compound; symmetry; system; method; remark; calculated band gap [eV]; measured
KNbN2; Fd-3m; -; mBEEF; -; 2.03; -
Hf₅Ir₄Pd; #123; -; optPBE-vdW; -; 0.00; -
Cd3HgS3Se; P4/mmm; -; HSE06; -; 0.00; -
PbSnO3; C2/m; +1.5% biaxial strain in the (001) plane, other dimensions held; TM; doubtful: the k-points may have missed a band edge, or a crossing of bands; 2.04; unstrained PbSnO3 (Fd-3m): band gap 2.8 eV (powder, UV-vis diffuse reflectance)
NiAs-type IrSn; #194; -; SCAN; -; 0.00; -
4H-ZnS; P63mc; +0.5% biaxial strain in the (11-20) plane; v2-sregTM; -; 2.28; unstrained ZnS (4H, P63mc): band gap 3.85 eV
CS₂; #205; -; HSE12s; -; 4.09; -
Ba2Ge2AsP3; C2; -1.6% uniaxial strain along [001]; PBEsol; -; 0.24; -
W2MoVTe8; P3m1; -; HSE06; -; 0.51; -
MgSc₂HfO; #123; -; PBEsol; -; 0.00; -
UTcC₂; #62; -; optB86b-vdW; -; 0.00; -
C₂H₁₈ZnN₂O₁₂S₂; #2; at 1 GPa; HSE06+D3(BJ); -; 7.35; -
Cd3STe2; Imm2; -3% biaxial strain in the (001) plane, other dimensions held; HSE06; -; 1.26; -
LaVGeN; #129; -; PBEsol; -; 0.00; -
LiNdSe2; R-3m; -; HSE06; -; 2.14; -
tetragonal PbWO₄; -; -; HSE06; -; 4.28; band gap 3.9 eV (scheelite)